Calculated properties

## beta-Si3N4 (P63/m), started as P63
HSE06@PBE results
calculated minimum direct band gap: 6.038 eV
measured: Si3N4 (c (cubic), Fd-3m): band gap 4.8 eV

## ordered Mg₀.₇₅Zn₀.₂₅O (Pm3̄m, #221), +1.5% [001]/[110] shear strain
GW (G0W0@PBEsol) results
calculated bandgap: 4.49 eV

## rock salt yttrium antimonide (Fm3̄m, #225), lattice fixed to that of YBi
AM05 results
bulk modulus B0: 52 GPa
measured: unstrained YSb (Fm-3m): bulk modulus 58 GPa

## ordered Ta₀.₅Nb₀.₅Pt₃ (P4/mmm, #123)
PET-OMat-S (machine-learned potential) results
average volume per atom: 16.0 Å3/atom

## wurtzite tin carbide (P6₃mc, #186)
optB86b-vdW results
calculated bandgap: 0.83 eV

## PbZrNAs (P3m1), at 1 GPa
DFT-PBE results
D(E) averaged from about 0.2 eV below to about 0.2 eV above EF: 0.408 states/eV per atom
Fermi-surface average of vF: 7.061 10⁵ m/s

## PbZrSr₂O₆ (P4/mmm, #123)
MACE-MPA-0 (machine-learned potential) results
average volume per atom: 15.2 Å3/atom

## MoN (molybdenum mononitride) (P6̄m2, #187), lattice fixed to that of NbN
rSCAN results
calculated bandgap: 0.00 eV
measured: unstrained MoN (P63mc): band gap 0 eV (a metal, no gap)

## SnMgSSe (P6̄m2, #187), P = 4.5 GPa
rev-vdW-DF2 results
volumetric change: -14.35 %

## ordered Rb₀.₅Li₀.₅Au (P4/mmm, #123)
DFT-PBEsol results
remark: without LO-TO splitting
highest optical phonon frequency at Γ: 295 cm-1

## wurtzite cadmium sulfide, (0001) in-plane biaxial strain of +1.5%
Stillinger-Weber (force field) results
elastic strain energy: 4.715 meV atom⁻¹
average in-plane stress (tensile positive): 1.985 GPa

## WZr₄Si₅ (R3̄m, #166), P = 6 GPa
DFT-r2SCAN results
average volume per atom: 18.0 Å3/atom

## ScSbS₃, isolated sheet
revTPSS results
calculated minimum direct band gap: 1.919 eV

## defect chalcopyrite ZnGa2S4 (I-4)
DFT-r2SCAN results
formation energy per atom: -0.90 eV/atom

## InGaAsSb (P3m1)
CHGNet 0.3.0 (machine-learned potential) results
average volume per atom: 29.8 Å3/atom

## InAl2AsP2 (Cm)
DFT (LDA) results
hole eff. mass (directional harmonic avg.): 0.238 mₑ

## GaAlP2 (Pmn21)
DFT (LDA) results
average volume per atom: 19.9 Å3/atom

## CrMoC₂S₂ (P2/m, #10)
DFT-PBEsol results
average S-site bond length (12 nearest neighbors): 2.748 Å

## NiLa₂O₄ (Fmmm, #69), +4.5% [001]/[110] shear strain
DFT-PBEsol results
total magnetic moment per atom: 0.00 μB per atom

## ZnGeN2 (P3m1)
PET-OMAD-S (machine-learned potential) results
formation energy per atom: -0.15 eV/atom

## TiSiO4 (Cmmm)
SevenNet-0 (machine-learned potential) results
remark: without LO-TO splitting
highest optical phonon frequency at Γ: 843 cm-1

## Al₂Ga₄N₅As (P3m1, #156)
SevenNet-0 (machine-learned potential) results
formation energy per atom: -0.64 eV/atom

## rhombohedral aluminum carbide (R3̄m, #166)
DFT (LDA) results
average volume per atom: 11.2 Å3/atom
measured: volume 11.42 Å³/atom (diffraction)

## VBr3, sheet, +1% biaxial strain in its plane
PBE+U results
largest on-site spin moment: 2.135 μB